Computed values

B20 FeGe in P213
functional: vdW-DF2
Fe spin magnetic moment ms: 1.67 μ_B
measured: ordered moment 1 μB (cubic B20, for Fe, quoted from earlier work)

Li2MoO4 in R-3
functional: r2SCAN+rVV10
lattice parameter along the a axis: 14.226 angstrom
unit-cell parameter c: 9.494 angstrom
measured: a = 14.24 Å

CuAu-type NbIr, on the r2SCAN structure
functional: RPA
bulk modulus B0: 277 GPa
measured: bulk modulus 301 GPa (CuAu type)

B2 ruthenium aluminide in Pm-3m, No. 221, on the r2SCAN structure
functional: RPA
E_f: -0.65 eV per atom
measured: formation enthalpy -120 kJ/mol